Benchmark for Gd3Fe5O12 (Ia-3d)

### C44
| source | value | notes |
|---|---|---|
| PET-OMat-S (machine-learned potential) | 64.39 GPa | calculated |
| DFT-r2SCAN | 69.71 GPa | calculated |
| experiment | 74.1 GPa | garnet, 298 K |

### Debye temperature
| source | value | notes |
|---|---|---|
| DFT-r2SCAN | 483.9 K | calculated |
| DFT-PBEsol | 462.9 K | calculated |
| PET-OMat-S (machine-learned potential) | 466.1 K | calculated |
| experiment | 491 K | from elastic constants |

### Volume
| source | value | notes |
|---|---|---|
| DFT-r2SCAN | 12.24 Å³/atom | calculated |
| PET-OMat-S (machine-learned potential) | 12.58 Å³/atom | calculated |
| r2SCAN+U | 12.15 Å³/atom | calculated |
| experiment | 12.03 Å³/atom | diffraction |
| experiment | 12.12 Å³/atom | diffraction |

### Density
| source | value | notes |
|---|---|---|
| r2SCAN+U | 6.44 g/cm³ | calculated |
| experiment | 6.46 g/cm³ | garnet, X-ray density |
| experiment | 6.47 g/cm³ | garnet, powder, X-ray density, glycine/nitrate ratio 1, X-ray diffraction |

### C12
| source | value | notes |
|---|---|---|
| PET-OMat-S (machine-learned potential) | 98.23 GPa | calculated |
| DFT-r2SCAN | 114.5 GPa | calculated |
| experiment | 125 GPa | ultrasonic velocities |

### Net moment
| source | value | notes |
|---|---|---|
| mTASK | 2.3 μB/atom | calculated |
| r2SCAN+U | 0.8 μB/atom | calculated |
| DFT-r2SCAN | 2.3 μB/atom | calculated |
| experiment | 0.8 μB | saturation moment per atom, garnet, 0 K |
| experiment | 0.7965 μB | saturation moment per atom, garnet, single crystal, at 0 K |